First-principles data

DFT-r2SCAN predicts that Ba₂MnS₃ (space group C222₁) has an atomic volume of 28 Å³/atom. In the lab, Ba2MnS3 (Pnma) shows a volume of 27.35 Å³/atom (25 K, diffraction).